compound & symmetry & case & theory & calculated band gap [eV] & observed \\
\hline
NaLiAl2O4 & #166 & 1/1 superlattice & evGW@r2SCAN & 9.37 & - \\
Ti3NbN & #221 & - & DFT-HSE06 & 0.00 & - \\
TiCu3Al4 & #123 & - & DFT-HSE06 & 0.00 & - \\
BeSe (beryllium selenide) & #136 & -1% strain applied along the [001] axis & PBEsol0 & 4.25 & unstrained BeSe (F-43m): band gap = 4.2 eV \\
ordered Sc0.2In0.8N & #119 & - & DFT (LDA) & 0.30 & - \\
In6AlN7 & #119 & - & DFT-r2SCAN & 0.22 & - \\
CdNbPt2 & #123 & - & DFT-HSE06 & 0.00 & - \\
Zr2Co2Ag & #12 & - & DFT (LDA) & 0.00 & - \\
Sr2CdMoO6 & #87 & - & HSE12 & 4.25 & - \\
ordered In0.5Ga0.5Te & #166 & - & DFT-HSE06 & 0.00 & - \\
HgZn3Se3Te & P3m1 & - & DFT-r2SCAN & 0.00 & - \\
NiCo3 & #221 & lattice fixed to that of MoCo3 & OFR2 & 0.00 & - \\
Na2TeBr6 & #225 & - & PBEsol+D3(BJ) & 1.33 & - \\
NbRuSi & #187 & +2% biaxial strain parallel to (10-10) & DFT-PBEsol & 0.00 & unstrained NbRuSi (TiFeSi type, oI36, Ima2): band gap = 0 eV (a metal, no gap) \\
B2Al4P5As & #156 & - & DFT-HSE06 & 1.25 & - \\
NaYO2 (sodium yttrium oxide) & #141 & - & r2SCANh & 5.86 & - \\
Si2S3O & C2 & +3% biaxial strain in the (010) plane & HSE12s & 4.53 & - \\
Sr4GeS5 & #79 & - & DFT-HSE06 & 3.20 & - \\
SrLaSi2 & #63 & - & HISS & 0.00 & - \\
HfZrCN & #187 & - & DFT-HSE06 & 0.00 & - \\
HfPb & Cmcm & - & N12 & 0.00 & - \\
double perovskite Ba2ScTaO6 & - & - & DFT-HSE06 & 4.67 & band gap = 4.66 eV (powder, diffuse reflectance) \\
RuRh & #59 & - & DFT-HSE06 & 0.00 & - \\
TiMo3Si2C6 & #156 & -0.75% strain applied along the [0001] axis & HISS+SOC & 0.00 & - \\
NaCd2GaO4 & #121 & lattice fixed to that of AgCd2GaO4 & DFT-HSE06 & 2.45 & - \\
Ta2Ti3Ni & #166 & - & DFT-PBEsol & 0.00 & - \\
gamma-iron disilicide & - & +3.6% biaxial strain parallel to (001) & DFT-PBEsol & 0.00 & unstrained FeSi2 (β, Cmce): band gap = 0.85 eV (direct, approximate) \\
ordered Zn0.2Hg0.8Se & #119 & - & DFT-HSE06 & 0.23 & - \\
HfGaSi & #74 & - & DFT-r2SCAN & 0.00 & - \\
CsK3AuCl3 & #221 & - & DFT (LDA) & 3.69 & - \\
KRbSiF2Cl4 & #8 & - & r2SCAN+D3(BJ) & 5.12 & - \\
LaAu2Zn2 & #139 & - & r2SCAN+SOC & 0.00 & - \\